At the GGA-PBEsol level, tetragonal osmium aluminum carbide Os6Al2C (space group P4/mmm) shows a volume of 13 Å3/atom.
According to PBE+D3(BJ), CuAlF2Cl2 (space group P4mm) has a volume of 17 Å3/atom.
At the CHGNet 0.3.0 (machine-learned potential) level, orthorhombic barium manganese vanadium oxide Ba2MnVO6 (space group Pmm2) (-3% biaxial strain in the (001) plane) shows a volume of 13 Å3/atom.
Experiment gives NbN (Fm-3m) a volume of 10.57 Å³/atom (diffraction). According to CHGNet 0.3.0 (machine-learned potential), tetragonal niobium(III) nitride (space group I41md) has a volume of 11 Å3/atom.
According to GGA-PBEsol, cubic spinel zinc indate has a volume of 13 Å3/atom.
Experimentally, TaC (Fm-3m) has a volume of 11.04 Å³/atom (diffraction). At the DFT-LDA level, rock-salt TaC (space group Fm-3m) shows a volume of 11 Å3/atom.
Experimentally, unstrained Mn3PtN (Pm-3m) has a volume of 12.53 Å³/atom (diffraction). According to GGA-PBEsol, tetragonal manganese platinum nitride Mn3PtN (space group P-4m2) (-2.4% biaxial strain in the (001) plane) has a volume of 11 Å3/atom.
According to r²SCAN, tetragonal yttrium scandium aluminum nitride YSc2AlN4 (space group I-4m2) has a volume of 12 Å3/atom.